Simulation summary

orthorhombic HfPtGe (hafnium platinum germanide) (space group Pnma), (001) face, 19.1 Å film
functional: LDA
vacuum work function: 4.49 eV

tetragonal La-Y-Ag compound LaY3Ag2 (space group P4/mmm), Ca at the Y position (CaY) (8-fold site), 1 in 12
functional: PBEsol
energy of substitution: 0.05 eV

cubic Ba-Ca-Au compound BaCaAu2 (space group Fm-3m), neutral Ca-on-Au antisite defect (CaAu), 32-atom cell
functional: r2SCAN
N(E) within ~0.4 eV of EF: 0.648 states/eV per atom

tetragonal spinel GeCu2O4, Co at the Cu position (CoCu), 1 in 8
functional: PBEsol+DMFT
remark: not the ground state
largest long-lived d-shell local moment in the paramagnetic state: 2.869 Bohr magnetons
max. instantaneous d moment: 2.893 Bohr magnetons

orthorhombic Sr-Au-In compound SrAuIn (space group Pnma), (100) face, 7.7 Å film
functional: r2SCAN
N(E) within ~0.2 eV of EF: 0.663 states/eV per atom

rhombohedral tellurium trioxide (space group R-3c), Ca at the Te position (CaTe), 1 in 8
functional: optB88-vdW
calculated largest eigenvalue gap in the neighborhood of the Fermi level: 0.924 eV
calculated energy gap between occupied and unoccupied states: 0.000 eV
experiment: undoped TeO3 (VF3-type rhombohedral (phase I, beta-TeO3), R-3c): band gap = 3.25 eV (powder)

rhombohedral Ca-Pd-Zn compound Ca2Pd3Zn (space group R-3m), Y at the Ca position (YCa), 1 in 8
functional: LDA
N(E) within ~0.4 eV of EF: 0.367 states/eV per atom

tetragonal vanadium nitride (space group I4_1md), (110) face, 6.6 Å film
functional: MVS
EA: 2.93 eV

Ru4Rh3Co5 (space group P3m1)
functional: r2SCAN
N(E) within ~0.4 eV of EF: 1.027 states/eV per atom
spin polarisation in the vicinity of the Fermi level: -8.30 %
highest spin magnetic moment among all atomic sites: 1.998 Bohr magnetons

Rb2HgO2 (space group I4/mmm), (110) surface, 8.7 Å film
functional: LDA
ionization energy: 4.22 eV

LiBaBi (space group P4/nmm)
functional: r2SCAN
cell volume per atom: 32.7 Å³ per atom

monoclinic Ga4AsSb3 (space group Cm)
functional: LDA
calculated energy gap between occupied and unoccupied states: 0.019 eV

tetragonal Mg-In-Al compound Mg5In4Al (space group P4/mmm), (110) face, 8.9 Å film
functional: PBEsol
N(E) within ~0.2 eV of EF: 0.457 states/eV per atom

tetragonal Ba-Mg-Al compound BaMg8Al4 (space group I4/mmm), Cd at the Mg position (CdMg) (10-fold site), 1 in 32
functional: PBEsol
energy of substitution: -0.18 eV

tetragonal Rh-Au-Cu compound RhAuCu2 (space group P4/mmm), (110) face, 7.8 Å film
functional: r2SCAN
vacuum work function: 4.97 eV

tetragonal Ta-V-Mn compound TaV2Mn3 (space group P4/mmm)
functional: PBEsol
formation enthalpy: -0.27 eV/atom

TaCr2 (space group Fd-3m), Pt substituting for Ta, 1 in 8
functional: MACE-MPA-0 (machine-learned potential)
energy of substitution: -0.13 eV

PtAl4Si (space group R-3m), (10-10) surface, 3.7 Å film
functional: r2SCAN
vacuum work function: 4.60 eV

monoclinic B3PAsSb (space group Cm), neutral missing Sb atom (VSb), 36-atom cell, from the pure elements
functional: r2SCAN+D3(BJ)
remark: doubtful: it includes the strain energy of another functional's geometry
formation energy: 4.53 eV

orthorhombic Ba-Ga-Al compound Ba2Ga3Al (space group Fmmm), neutral missing Ba atom (VBa) (next to 2 Al and 10 Ga), 24-atom cell, from the pure elements
functional: PBEsol
formation energy: 3.19 eV

rhombohedral MgHfAs2 (magnesium hafnium arsenide) (space group R-3m), (10-10) face, 5.5 Å film
functional: PBEsol
surface energy γ: 1.14 J/m^2

hexagonal YAlSi (yttrium aluminum silicide) (space group P-62m), (10-10) face, 12.1 Å film
functional: rMS-RPBEl
remark: doubtful: it includes the strain energy of another functional's geometry
surface energy γ: 1.16 J/m^2

hexagonal Ti-Ag-In compound TiAgIn (space group P6_3/mmc), (11-20) face, 9.3 Å film
functional: HSE06
vacuum work function: 4.49 eV

scheelite lutetium phosphate, (001) face, 8.2 Å film
functional: HISS
calculated VBM–CBM gap: 7.59 eV
experiment: bulk LuPO4 (I41/amd): band gap = 8.27 eV (approximate value)